Calculated properties

NiAs-type MgTe [P63/mmc] | r2SCAN+rVV10 | volume 26.0 Å³ per atom [measured: MgTe (P63mc): volume 33.00 Å³/atom (diffraction)]
trigonal Al5GaAg3 [#156] | revTPSS | volume 16.3 Å³ per atom
A15 Nb3Os [Pm-3n] | r2SCAN | volume 17.1 Å³ per atom [measured: volume 16.79 Å³/atom (diffraction)]
rhombohedral BiSr2I [#166] | r2SCAN+rVV10 | volume 40.3 Å³ per atom
rutile-type CoO2 | r2SCAN | volume 8.5 Å³ per atom [measured: CoO2 (Cm): volume 10.12 Å³/atom (diffraction)]
cubic PaCu3Se4 [#215] | HSE06 | volume 26.7 Å³ per atom
cubic Nb2TiCaBa4O12 [#227] | r2SCAN | volume 14.2 Å³ per atom
rhombohedral LiSbP2S6 [#146] | r2SCAN | volume 23.2 Å³ per atom
rhombohedral AlSc4B4N3 [#166] | PBEsol | volume 10.5 Å³ per atom
ZnB12C2 [Imma] | r2SCAN | volume 7.2 Å³ per atom
Li4C4As [P21/m] | PBEsol | volume 12.0 Å³ per atom
monoclinic Sb3Se4 [#12] | r2SCAN+rVV10 | volume 27.6 Å³ per atom